{"compound": "AlBN2", "space_group": "R3m", "system": "at 15 GPa", "method": "PET-MAD-S 1.6 (machine-learned potential)", "Tr(κ_L)/3 at 300 K [W m⁻¹ K⁻¹]": 99.95, "κ_lat ⊥ c at 300 K [W m⁻¹ K⁻¹]": 115.1, "c-axis κ_lat at 300 K [W m⁻¹ K⁻¹]": 69.67, "κ_l,avg (300 K, no isotope scattering) [W m⁻¹ K⁻¹]": 102.8}
{"compound": "W2InGaO8", "space_group": "Imm2", "method": "DFT (r2SCAN)", "atomic volume [Å3/atom]": 11.3}
{"compound": "InAlSe2Te", "space_group": "Cm", "method": "TM", "calculated band gap [eV]": 0.00}
{"compound": "Ga2TaAsO8", "space_group": "Cmmm", "system": "-1.2% biaxial strain in the (010) plane", "method": "DFT (r2SCAN)", "atomic volume [Å3/atom]": 10.0}
{"compound": "SrCo3Ga2 intermetallic", "space_group": "P6/mmm", "method": "DFT (r2SCAN)", "cell parameter a [Å]": 5.451, "lattice constant c [Å]": 3.778, "crystal density [g/cm3]": 6.899, "average nearest-neighbor distance [Å]": 2.573, "average bond length from Ga to its 6 closest atoms [Å]": 2.458}
{"compound": "CaRuGa2", "space_group": "P4/mmm", "method": "DFT (PBEsol)", "Debye temperature from elastic wave velocities [K]": 373.4}
{"compound": "molybdenum nitride (MoN)", "space_group": "P63/mmc", "method": "MACE-MPA-0 (machine-learned potential)", "remark": "without LO-TO splitting", "highest Γ-point phonon frequency [cm^-1]": 622}
{"compound": "NbMoSi4C6", "space_group": "P3m1", "method": "DFT (r2SCAN)", "frequency of the lowest Γ-point optical mode (negative values denote imaginary frequencies) [cm^-1]": 66.59}
{"compound": "Hf4NiCu intermetallic", "space_group": "P4/mmm", "method": "SevenNet-0 (machine-learned potential)", "elastic modulus C44 [GPa]": 22.43, "ν_VRH": 0.412, "longitudinal sound speed in the polycrystalline material [km/s]": 3.476, "polycrystalline shear wave velocity [km/s]": 1.342, "Debye temperature from elastic wave velocities [K]": 171.2}
{"compound": "monoclinic GaTe", "method": "HSE06+D3(BJ)", "atomic volume [Å3/atom]": 28.5, "experimental value": "volume 29.94 Å³/atom (diffraction)"}
{"compound": "copper zinc titanium sulfide (Cu2ZnTiS4)", "space_group": "I-42m", "method": "DD-RSH-CAM+SOC", "calculated band gap [eV]": 2.07}
{"compound": "Zn3Cd3SeTe5", "space_group": "P3m1", "method": "DFT (r2SCAN)", "remark": "without LO-TO splitting", "highest Γ-point phonon frequency [cm^-1]": 198}
{"compound": "Al2Ga2SbAs3", "space_group": "Pmm2", "system": "-0.75% biaxial strain in the (001) plane", "method": "MACE-MPA-0+D3(BJ) (machine-learned potential)", "total energy per atom referenced to zero strain [meV atom⁻¹]": 0.691, "half-trace of the in-plane stress tensor (compression negative) [GPa]": -0.626}
{"compound": "Ba4Zn intermetallic", "space_group": "I4/m", "method": "r2SCAN+SOC", "density of electronic states g(E) within roughly 0.2 eV on either side of the Fermi level [states/eV per atom]": 1.142}
{"compound": "W2Ti2S7Se", "space_group": "P3m1", "system": "+1.5% biaxial strain in the (0001) plane", "method": "OFR2", "density of electronic states g(E) within roughly 0.4 eV on either side of the Fermi level [states/eV per atom]": 0.284}
{"compound": "calcium copper nickel germanide (Ca2CuNiGe2)", "space_group": "P-4m2", "method": "PET-OMat-S (machine-learned potential)", "incompressibility [GPa]": 58}
{"compound": "Al6P5As", "space_group": "P-4m2", "system": "-0.8% uniaxial strain along [001]", "method": "DFT (PBEsol)", "total energy per atom referenced to zero strain [meV atom⁻¹]": 0.342, "uniaxial stress (+ tensile, − compressive) [GPa]": -0.627}
{"compound": "Zr6WPt intermetallic", "space_group": "I4/mmm", "system": "-2.4% uniaxial strain along [110]", "method": "hybrid DFT (HSE06)", "calculated band gap [eV]": 0.00}
{"compound": "Mg5PdZn intermetallic", "space_group": "P4/mmm", "method": "SG4", "calculated band gap [eV]": 0.00}
{"compound": "BaIn2", "space_group": "Imma", "method": "DFT (PBEsol)", "density of electronic states g(E) within roughly 0.2 eV on either side of the Fermi level [states/eV per atom]": 0.224}
{"compound": "Mn3Ir intermetallic", "space_group": "Pm-3n", "method": "hybrid DFT (HSE06)", "remark": "not the ground state", "density of electronic states g(E) within roughly 0.2 eV on either side of the Fermi level [states/eV per atom]": 0.552, "spin polarization near E_F [%]": -51.41, "max. atomic spin moment m_s [μB]": 4.317, "experimental value": "Mn3Ir (L12 (AuCu3 type), Pm-3m): ordered moment 2.6 μB (for Mn)"}
{"compound": "ZrVPb intermetallic", "space_group": "I4/mmm", "method": "DFT (PBEsol)", "remark": "without LO-TO splitting", "highest Γ-point phonon frequency [cm^-1]": 262}
{"compound": "V3WAl2C2", "space_group": "P3m1", "method": "DFT (PBEsol)", "atomic volume [Å3/atom]": 12.1}
{"compound": "titanium sulfide (TiS3)", "space_group": "Cmcm", "system": "+1.5% biaxial strain in the (010) plane, other dimensions held", "method": "rVV10", "frequency of the lowest Γ-point optical mode (negative values denote imaginary frequencies) [cm^-1]": 64.29}
{"compound": "CaGe", "space_group": "Cmcm", "method": "DFT (r2SCAN)", "atomic volume [Å3/atom]": 24.6}
{"compound": "Mg2ScZn", "space_group": "F-43m", "method": "DFT (r2SCAN)", "atomic volume [Å3/atom]": 19.6}
{"compound": "calcium palladium selenide (Ca2PdSe)", "space_group": "R-3m", "method": "DFT (PBEsol)", "enthalpy of formation [eV atom⁻¹]": -1.15}
{"compound": "gallium aluminum phosphide (Ga3AlP4)", "space_group": "Pmm2", "method": "PET-MAD-S 1.6 (machine-learned potential)", "enthalpy of formation [eV atom⁻¹]": -0.57}
{"compound": "Cs2WO2S2", "space_group": "C2/c", "method": "DFT (r2SCAN)", "enthalpy of formation [eV atom⁻¹]": -1.83}
{"compound": "LaTi2CoIr", "space_group": "Cmcm", "method": "PBEsol+DMFT", "largest persistent d-electron local moment in the paramagnet [μB]": 0.129, "maximum instantaneous local moment of a d shell [μB]": 1.609, "ratio of the quasiparticle effective mass to the band mass": 1.136}
{"compound": "Sb3Se2", "space_group": "R-3m", "system": "on the lattice of Sb3Te2", "method": "r2SCAN+SOC", "density of electronic states g(E) within roughly 0.2 eV on either side of the Fermi level [states/eV per atom]": 0.773}
{"compound": "rubidium oxide (Rb2O)", "space_group": "R-3m", "method": "WC", "calculated band gap [eV]": 0.41}